First-principles data

| Formula | Space group | System | Method | Remark | Result | measured |
|---|---|---|---|---|---|---|
| wurtzite AlN | P63mc | +2.4% biaxial strain in the (0001) plane | DFT-PBEsol | - | average volume per atom 10.8 Å³ per atom | unstrained AlN (P63mc): volume 10.43 Å³/atom (diffraction) |
| rock-salt GeSe | No. 225 | - | MACE-MPA-0 (machine-learned potential) | - | average volume per atom 22.7 Å³ per atom | GeSe (Pnma): volume 22.57 Å³/atom (diffraction) |
| L10 MnIr | P4/mmm | - | DFT (LDA) | - | magnetic moment per atom 0.00 μ_B/atom | - |
| scandium indium nitride Sc₅In₂N₇ | No. 12 | -0.75% (001) biaxial strain | DFT-PBEsol | doubtful | reciprocal of the direction-averaged inverse hole effective mass 0.616 m_e | - |
| intermetallic MnPtPdNi | No. 47 | - | DFT-PBEsol | - | E_form -0.18 eV per atom | - |
| MnFeCo3Ni3 | R-3m | - | DFT-PBEsol | - | a-axis lattice constant 4.926 Å; lattice constant c 12.18 Å; D_calc 9.021 g/cm³; average nearest-neighbour interatomic distance 2.463 Å; shortest Co nearest-neighbour distance 2.463 Å; maximum first-shell bond length around cobalt 2.479 Å | - |
| tin lead selenide SnPb₃Se₄ | No. 221 | - | DFT (LDA) | without LO-TO splitting | highest optical phonon frequency at Γ 102 cm^-1 | - |
| GeSi₃C | No. 160 | - | rSCAN | doubtful: it includes the strain energy of another functional's geometry | E_form 0.37 eV per atom | - |
| β′-AgZn | Pm-3m | - | DFT-PBE | - | density of states N(E) averaged over approximately EF ± 0.2 eV 0.252 states/eV per atom; Fermi velocity averaged over the Fermi surface 14.05 10⁵ m/s; G_VRH 21.01 GPa; isotropic Young's modulus in the Voigt–Reuss–Hill (VRH) scheme 58.43 GPa; second-order elastic constant C11 94.48 GPa; second-order elastic constant C12 86.63 GPa | C11 101.9 GPa (ultrasonic pulse-echo data of Matsuo 1980) |
| rubidium potassium manganese fluoride RbKMnF₄ | No. 107 | - | DFT-HSE06 | - | magnetic moment per atom 0.71 μ_B/atom | - |
| intermetallic SrCuPt | No. 74 | - | DFT-PBEsol | - | D_calc 10.30 g/cm³; average nearest-neighbour interatomic distance 2.820 Å; a-axis lattice constant 5.266 Å; lattice parameter b 5.605 Å; lattice constant c 7.564 Å; mean bond length between the Cu site and its 6 nearest neighbours 2.675 Å | - |
| 4H-SiC | P63mc | +1.2% biaxial strain in the (0001) plane | PET-OMAD-S (machine-learned potential) | - | average volume per atom 10.6 Å³ per atom | unstrained SiC (27-layer polytype, R3m): volume 10.34 Å³/atom (diffraction) |
| hafnium tungsten oxide HfWO₄ | No. 4 | -1.5% (001) biaxial strain | PET-MAD-S 1.6 (machine-learned potential) | - | strain energy 6.255 meV/atom; ⟨σ∥⟩ (tension positive) -5.996 GPa | - |
| PbSi₂C₂Sn | No. 156 | - | DFT-PBEsol | - | E_form 0.45 eV per atom | - |
| iridium cobalt nickel silicide Ir₂CoNiSi₄ | No. 6 | - | MACE-MPA-0 (machine-learned potential) | - | incompressibility 190 GPa | - |
| niobium manganese boride NbMnB₄ | No. 47 | under uniaxial strain of +3% in the [010] direction | MACE-MPA-0 (machine-learned potential) | - | average volume per atom 8.9 Å³ per atom | - |
| Pt | - | pressure: 16 GPa | DFT-r2SCAN | - | average volume per atom 14.6 Å³ per atom | Pt (Fm-3m) at ambient pressure: volume 15.08 Å³/atom (diffraction) |
| yttrium indium aluminum nitride YInAlN₃ | No. 156 | - | DFT-r2SCAN | - | computed VBM–CBM gap 2.00 eV | - |
| gallium aluminum antimonide Ga₃Al₂Sb₅ | No. 44 | - | PBE+D3+SOC | doubtful | me* 0.04 m_e | - |
| In2GaAlO6 | Cm | +1% biaxial strain in the (100) plane, other dimensions held | PBE+D3(BJ) | - | computed smallest direct gap 1.556 eV | - |
| SnHfO₂S | No. 123 | - | DFT-PBEsol | - | reciprocal of the direction-averaged inverse hole effective mass 0.114 m_e | - |
| MnFeNi6 | P4/mmm | +1.5% biaxial strain in the (100) plane, other dimensions held | DFT (LDA) | - | magnetic moment per atom 1.25 μ_B/atom | - |
| intermetallic PtAgNiAl | No. 47 | - | SCAN | - | density of states N(E) averaged over approximately EF ± 0.2 eV 0.281 states/eV per atom; Fermi velocity averaged over the Fermi surface 4.115 10⁵ m/s | - |
| Ti₃Co₃GeSi₂ | No. 189 | - | WC | - | density of states N(E) averaged over approximately EF ± 0.2 eV 0.777 states/eV per atom | - |
| lanthanum cobalt nickel boride LaCo₃NiB | No. 191 | - | DFT-PBE | - | maximum spin magnetic moment on a single atom 0.650 μB | - |
| wurtzite AlP | - | - | revPBE+D3(BJ) | - | incompressibility 92 GPa | AlP (F-43m): bulk modulus 95 GPa |
| HgSiS₃ | - | nanosheet | SevenNet-0 (machine-learned potential) | doubtful: it includes the strain energy of another functional's geometry | E_form -0.05 eV per atom | - |
| SnSi₂O₆ | No. 21 | - | DFT-PBEsol | doubtful | reciprocal of the direction-averaged inverse hole effective mass 2.032 m_e | - |
| aluminum oxide Al₄O₅ | No. 63 | - | DFT-HSE06 | - | computed smallest direct gap 1.906 eV | - |
| hafnium zirconium nitride HfZrN | No. 65 | under uniaxial strain of +1% in the [010] direction | DFT-PBEsol | - | lowest Γ-point phonon frequency excluding acoustic modes (imaginary reported as negative) 25.63 cm^-1 | - |
| SnGeTe₂ | - | nanosheet | DFT-PBEsol | - | a-axis lattice constant 4.319 Å; lattice parameter b 4.410 Å; average nearest-neighbour interatomic distance 2.790 Å; geometric thickness (center to center of the outermost atoms) 3.049 Å; shortest Te nearest-neighbour distance 2.720 Å; maximum first-shell bond length around tellurium 3.171 Å | - |
| Hf4PtS8TeSe | - | sheet, +0.75% biaxial strain in its plane | HSE06@PBE | - | valence band maximum below the vacuum level 5.47 eV | - |